Simulation summary

Compound; Space group; System; Theory; Remark; Result; expt.
zinc oxide; No. 166; lattice fixed to that of NiO; MACE-MPA-0 (machine-learned potential); -; "shear modulus (Hill average) 81.05 GPa; Young's modulus (Hill average) 218.5 GPa; elastic constant C11 335.4 GPa; elastic constant C12 192.1 GPa; elastic constant C44 88.01 GPa; Poisson's ratio (Hill average) 0.348"; "unstrained ZnO (P63mc): Young's modulus = 125 GPa (polycrystal, 298 K), Poisson's ratio = 0.36 (polycrystal, 298 K); unstrained ZnO (wurtzite, P63mc): shear modulus = 43 GPa (Voigt average from measured single-crystal stiffnesses)"
zinc-blende indium antimonide; No. 216; -; DFT-PBE; -; "shear modulus (Hill average) 19.49 GPa; Young's modulus (Hill average) 49.68 GPa; elastic constant C11 54.17 GPa; elastic constant C12 27.97 GPa; elastic constant C44 25.44 GPa"; shear modulus = 24.2 GPa (zincblende, isotropic polycrystal average), Young's modulus = 61.9 GPa (zincblende, isotropic polycrystal average), C11 = 66.7 GPa (300 K), C12 = 37.35 GPa (zincblende, 298 K), C44 = 30.2 GPa (single crystal, 300 K)
ordered Mg0.75Cd0.25Te; No. 215; -; DFT-r2SCAN; -; "shear modulus (Hill average) 13.80 GPa; Young's modulus (Hill average) 36.96 GPa; elastic constant C11 49.45 GPa; elastic constant C12 32.87 GPa; elastic constant C44 19.41 GPa"; -
CuAu-I ordered In0.5Ga0.5As; No. 115; -; DFT (LDA); doubtful; "shear modulus (Hill average) 32.01 GPa; Young's modulus (Hill average) 82.54 GPa; elastic constant C11 108.7 GPa; elastic constant C12 36.63 GPa; elastic constant C13 49.80 GPa; elastic constant C33 98.45 GPa"; -
BaSrZr2O6; Fm-3m; on the lattice of BaSrTi2O6; DFT-PBEsol; -; "shear modulus (Hill average) 138.2 GPa; Young's modulus (Hill average) 362.2 GPa; elastic constant C11 643.0 GPa; elastic constant C12 157.1 GPa; elastic constant C44 92.90 GPa"; -
SnO; P4/nmm; on the lattice of PbO; rev-vdW-DF2; -; "shear modulus (Hill average) 16.73 GPa; Young's modulus (Hill average) 37.79 GPa; elastic constant C11 54.89 GPa; elastic constant C12 45.97 GPa; elastic constant C13 1.32 GPa"; -
ZrNbCu2; Amm2; -; PET-OMat-S (machine-learned potential); -; "shear modulus (Hill average) 16.07 GPa; Young's modulus (Hill average) 46.24 GPa; Poisson's ratio (Hill average) 0.439; longitudinal speed of sound in a polycrystal 4.316 km/s; transverse speed of sound in a polycrystal 1.424 km/s; elastic Debye temperature 190.3 K"; -
MnFePt6; No. 123; -; PET-OMat-S (machine-learned potential); -; "shear modulus (Hill average) 77.51 GPa; Young's modulus (Hill average) 205.2 GPa; elastic constant C11 263.0 GPa; elastic constant C12 160.9 GPa; elastic constant C13 159.2 GPa; elastic constant C33 262.2 GPa"; -
CoCu3; No. 187; -; MACE-MPA-0 (machine-learned potential); -; "shear modulus (Hill average) 49.90 GPa; Young's modulus (Hill average) 134.2 GPa; elastic constant C11 225.7 GPa; elastic constant C12 138.3 GPa; elastic constant C13 79.66 GPa; elastic constant C33 250.0 GPa"; -
fluorite-type SnO2; Fm-3m; on the lattice of ZrO2; PET-OMat-S (machine-learned potential); -; "shear modulus (Hill average) 51.63 GPa; Young's modulus (Hill average) 143.0 GPa; elastic constant C11 474.4 GPa; elastic constant C12 73.33 GPa; elastic constant C44 10.43 GPa"; unstrained SnO2 (P42/mnm): shear modulus = 101.7 GPa, Young's modulus = 236 GPa (298 K)
luzonite-type Ga0.75In0.25As; -; -; GFN1-xTB (tight binding); -; "shear modulus (Hill average) 24.68 GPa; Young's modulus (Hill average) 65.20 GPa; elastic constant C11 83.65 GPa; elastic constant C12 49.06 GPa; elastic constant C44 31.33 GPa; Poisson's ratio (Hill average) 0.321"; -
Sr2RuNbO6; P4/mmm; -; MACE-MPA-0 (machine-learned potential); -; "shear modulus (Hill average) 64.62 GPa; Young's modulus (Hill average) 169.9 GPa; elastic constant C11 270.4 GPa; elastic constant C12 101.5 GPa; elastic constant C13 102.3 GPa; elastic constant C33 228.8 GPa"; -
ilmenite-type magnesium metagermanate; No. 148; -; rigid-ion Morse (force field); -; "shear modulus (Hill average) 91.35 GPa; Young's modulus (Hill average) 235.8 GPa; elastic constant C11 379.0 GPa; elastic constant C12 145.8 GPa; elastic constant C13 89.96 GPa; elastic constant C33 304.4 GPa"; -
MnFe2Ni5; No. 21; -; MEAM (force field); -; "shear modulus (Hill average) 73.13 GPa; Young's modulus (Hill average) 192.5 GPa; Poisson's ratio (Hill average) 0.316; longitudinal speed of sound in a polycrystal 5.701 km/s; transverse speed of sound in a polycrystal 2.956 km/s; elastic Debye temperature 437.6 K"; -
ScOBiS2; No. 129; -; MACE-MPA-0+D3(BJ) (machine-learned potential); doubtful: the cell is unstable against strain in DFT; "shear modulus (Hill average) 20.95 GPa; Young's modulus (Hill average) 57.64 GPa; elastic constant C11 148.3 GPa; elastic constant C12 79.37 GPa; elastic constant C13 50.61 GPa; elastic constant C33 83.83 GPa"; -
Hg4SSeTe2; No. 156; -; MACE-MPA-0 (machine-learned potential); -; "shear modulus (Hill average) 13.74 GPa; Young's modulus (Hill average) 36.78 GPa; elastic constant C11 58.23 GPa; elastic constant C12 32.89 GPa; elastic constant C13 23.78 GPa; elastic constant C33 64.51 GPa"; -
Co2Ni2SiGe; No. 6; -; PET-OMat-S (machine-learned potential); -; "shear modulus (Hill average) 73.87 GPa; Young's modulus (Hill average) 196.3 GPa; Poisson's ratio (Hill average) 0.329; longitudinal speed of sound in a polycrystal 5.923 km/s; transverse speed of sound in a polycrystal 2.990 km/s; elastic Debye temperature 445.4 K"; -
MgZn2Se3; P3m1; -; MACE-MPA-0 (machine-learned potential); -; "shear modulus (Hill average) 22.05 GPa; Young's modulus (Hill average) 58.09 GPa; elastic constant C11 84.68 GPa; elastic constant C12 41.35 GPa; elastic constant C13 31.48 GPa; elastic constant C33 99.02 GPa"; -
alpha-cesium lead triiodide; No. 221; -; PET-MAD-S 1.6 (machine-learned potential); -; "shear modulus (Hill average) 7.17 GPa; Young's modulus (Hill average) 18.64 GPa; elastic constant C11 37.37 GPa; elastic constant C12 4.51 GPa; elastic constant C44 3.80 GPa; Poisson's ratio (Hill average) 0.299"; -
Cd2Bi2O7; No. 227; -; MACE-MPA-0 (machine-learned potential); -; "shear modulus (Hill average) 52.66 GPa; Young's modulus (Hill average) 134.9 GPa; elastic constant C11 179.4 GPa; elastic constant C12 64.47 GPa; elastic constant C44 49.68 GPa; Poisson's ratio (Hill average) 0.281"; -
ordered InSb0.75P0.25; No. 215; -; DFT-PBEsol; -; "shear modulus (Hill average) 22.63 GPa; Young's modulus (Hill average) 58.60 GPa; elastic constant C11 68.05 GPa; elastic constant C12 37.27 GPa; elastic constant C44 29.32 GPa"; -
Ru4GeSi3; R3; -; PET-OMat-S (machine-learned potential); -; "shear modulus (Hill average) 82.38 GPa; Young's modulus (Hill average) 215.4 GPa; elastic constant C11 318.6 GPa; elastic constant C12 132.8 GPa; elastic constant C13 109.5 GPa; elastic constant C33 334.7 GPa"; -
zirconium oxysulfide; No. 198; -; PET-OMat-S+D3(BJ) (machine-learned potential); -; "shear modulus (Hill average) 52.49 GPa; Young's modulus (Hill average) 139.7 GPa; elastic constant C11 203.6 GPa; elastic constant C12 104.2 GPa; elastic constant C44 54.45 GPa; Poisson's ratio (Hill average) 0.331"; -
ordered Mg0.8Zn0.2O; No. 166; -; SevenNet-0 (machine-learned potential); -; "shear modulus (Hill average) 80.75 GPa; Young's modulus (Hill average) 203.6 GPa; elastic constant C11 264.2 GPa; elastic constant C12 86.58 GPa; elastic constant C13 76.03 GPa; elastic constant C33 271.8 GPa"; -
ordered Mg0.4Zn0.6O; No. 44; -; MACE-MPA-0 (machine-learned potential); -; "shear modulus (Hill average) 44.55 GPa; Young's modulus (Hill average) 119.5 GPa; Poisson's ratio (Hill average) 0.341; longitudinal speed of sound in a polycrystal 6.494 km/s; transverse speed of sound in a polycrystal 3.191 km/s; elastic Debye temperature 461.9 K"; -
ZrTi2VS8; No. 10; -; SevenNet-0 (machine-learned potential); -; "shear modulus (Hill average) 36.61 GPa; Young's modulus (Hill average) 88.91 GPa; Poisson's ratio (Hill average) 0.214; longitudinal speed of sound in a polycrystal 5.386 km/s; transverse speed of sound in a polycrystal 3.248 km/s; elastic Debye temperature 395.8 K"; -
WV3O8; No. 47; -; PET-OMat-S (machine-learned potential); doubtful: it relaxed to a cell whose proportions differ from the given one's by over 8%; "shear modulus (Hill average) 88.23 GPa; Young's modulus (Hill average) 231.0 GPa; Poisson's ratio (Hill average) 0.309; longitudinal speed of sound in a polycrystal 7.366 km/s; transverse speed of sound in a polycrystal 3.873 km/s; elastic Debye temperature 581.0 K"; -
SnGe2Si3N8; No. 6; -; DFT-PBE; -; "shear modulus (Hill average) 79.52 GPa; Young's modulus (Hill average) 204.6 GPa; Poisson's ratio (Hill average) 0.286; Vickers hardness (empirical estimate) 12.01 GPa; longitudinal speed of sound in a polycrystal 7.710 km/s"; -
Y2AlInN4; No. 160; -; MACE-MPA-0+D3(BJ) (machine-learned potential); -; "shear modulus (Hill average) 90.05 GPa; Young's modulus (Hill average) 232.3 GPa; elastic constant C11 306.8 GPa; elastic constant C12 137.7 GPa; elastic constant C13 101.6 GPa; elastic constant C33 364.2 GPa"; -
VNbCN; No. 156; -; PET-OMat-S (machine-learned potential); -; "shear modulus (Hill average) 130.6 GPa; Young's modulus (Hill average) 340.6 GPa; elastic constant C11 495.8 GPa; elastic constant C12 181.0 GPa; elastic constant C13 180.3 GPa; elastic constant C33 540.3 GPa"; -
Te2MoO9; No. 65; -; PET-OMat-S (machine-learned potential); -; "shear modulus (Hill average) 101.0 GPa; Young's modulus (Hill average) 243.7 GPa"; -
NbAl5; No. 164; -; PET-MAD-S 1.6 (machine-learned potential); -; "shear modulus (Hill average) 20.07 GPa; Young's modulus (Hill average) 56.37 GPa; elastic constant C11 125.7 GPa; elastic constant C12 89.07 GPa; elastic constant C13 72.04 GPa; elastic constant C33 173.1 GPa"; -